Computed values

compound	space group	system	functional	remark	result	expt.
monoclinic Co₅Pd₃	#6	biaxial ε_∥ = -1%, (100) plane	DFT-PBEsol	-	unit-cell edge length a 4.541 angstrom; b 2.575 angstrom; lattice parameter c 8.217 angstrom; D_calc 10.61 g/cc; mean nearest-neighbour (NN) spacing 2.450 angstrom; minimum first-shell coordination distance d_min of Pd 2.508 angstrom	-
orthorhombic BaPbTi₂O₆	#44	biaxial ε_∥ = -1.5%, (001) plane	DFT-PBE	-	unit-cell edge length a 5.666 angstrom; b 7.750 angstrom; lattice parameter c 5.924 angstrom; D_calc 6.846 g/cc; mean nearest-neighbour (NN) spacing 2.015 angstrom; minimum first-shell coordination distance d_min of Ti 1.835 angstrom	-
orthorhombic Ta₂MoCN₂	#38	-	DFT-r2SCAN	-	unit-cell edge length a 2.891 angstrom; b 9.144 angstrom; lattice parameter c 5.170 angstrom; D_calc 12.10 g/cc; mean nearest-neighbour (NN) spacing 2.064 angstrom; minimum first-shell coordination distance d_min of Ta 2.170 angstrom	-
HfZr2SiO8	C2/m	-1% uniaxial strain along [100]	DFT-PBEsol	-	unit-cell edge length a 9.143 angstrom; b 6.227 angstrom; lattice parameter c 4.754 angstrom; D_calc 6.344 g/cc; mean nearest-neighbour (NN) spacing 1.912 angstrom; minimum first-shell coordination distance d_min of O 1.819 angstrom	-
cubic EuTe	#225	under uniaxial strain of -1% in the [111] direction	DFT-PBEsol	-	unit-cell edge length a 6.366 angstrom; D_calc 7.199 g/cc; mean nearest-neighbour (NN) spacing 3.183 angstrom; minimum first-shell coordination distance d_min of Eu 3.183 angstrom; distance from europium to the furthest atom in its first coordination sphere 3.183 angstrom; mean ε_trans 0.329 %	unstrained EuTe (Fm-3m): density 6.48 g/cm³; unstrained EuTe (NaCl type, Fm-3m): a = 6.6 Å (298 K)
tetragonal Ga₂Te₅	#87	-	DFT-PBEsol	-	unit-cell edge length a 7.871 angstrom; lattice parameter c 6.811 angstrom; D_calc 6.119 g/cc; mean nearest-neighbour (NN) spacing 2.703 angstrom	a = 7.913, c = 6.848 Å (tetragonal), density 5.85 g/cm³ (tetragonal)
Ge2Mn3O8	P21/c	-	PBE+U	-	unit-cell edge length a 6.123 angstrom; b 5.089 angstrom; lattice parameter c 10.37 angstrom; conventional unit cell angle β 90.40 °	-
trigonal ScGaAs₂	#156	at a pressure of 4 GPa	DFT-PBE	-	unit-cell edge length a 4.086 angstrom; lattice parameter c 6.902 angstrom; D_calc 4.402 g/cc; mean nearest-neighbour (NN) spacing 2.492 angstrom; avg. NN distance at the Ga site (4 neighbors) 2.485 angstrom	-
Cu3Au-type Pt₃Sn	-	at a pressure of 2 GPa	DFT-r2SCAN	-	unit-cell edge length a 4.018 angstrom; D_calc 18.02 g/cc; mean nearest-neighbour (NN) spacing 2.841 angstrom; minimum first-shell coordination distance d_min of Pt 2.841 angstrom; distance from platinum to the furthest atom in its first coordination sphere 2.841 angstrom; volumetric strain -0.870 %	Pt3Sn (cP4, Pm-3m) at ambient pressure: a = 3.99 Å
InHF2	P4/mmm	-	DFT-PBEsol	-	unit-cell edge length a 4.202 angstrom; lattice parameter c 3.676 angstrom; D_calc 3.936 g/cc; mean nearest-neighbour (NN) spacing 1.969 angstrom; minimum first-shell coordination distance d_min of F 2.101 angstrom; distance from fluorine to the furthest atom in its first coordination sphere 2.101 angstrom	-
hexagonal YFeO₃	#194	biaxial ε_∥ = +1.5%, (0001) plane	DFT-r2SCAN	not the ground state	unit-cell edge length a 3.598 angstrom; lattice parameter c 11.41 angstrom; D_calc 5.005 g/cc; mean nearest-neighbour (NN) spacing 2.013 angstrom; minimum first-shell coordination distance d_min of Y 2.285 angstrom; distance from yttrium to the furthest atom in its first coordination sphere 2.285 angstrom	unstrained YFeO3 (P63/mmc): a = 3.51, c = 11.759 Å (Rietveld refinement of powder diffraction); unstrained YFeO3 (perovskite, Pnma): density 5.667 g/cm³ (from unit-cell volume)
monoclinic Cd₂SnZnO₄	#6	biaxial ε_∥ = +2.4%, (001) plane	r2SCAN+D3(BJ)	-	unit-cell edge length a 5.951 angstrom; b 3.502 angstrom; lattice parameter c 5.704 angstrom; D_calc 6.612 g/cc; mean nearest-neighbour (NN) spacing 2.060 angstrom; minimum first-shell coordination distance d_min of Zn 1.929 angstrom	-